DFT results

| crystal | symmetry | case | method | cell volume per atom [Å³/atom] | experimental value |
|---|---|---|---|---|---|
| Cd2Zn3Te2O3 | P1 | - | r²SCAN+D3(BJ)-ATM | 19 | - |
| C13H6S12 | P-1 | - | r²SCAN+D4 | 15 | volume = 15.35 Å³/atom (150 K, diffraction) |
| BaYCu2Ga2 | P-3m1 | - | PBEsol | 22 | - |
| MgZn4SSe4 | R3m | +0.75% (10-10) biaxial strain | r2SCAN | 23 | - |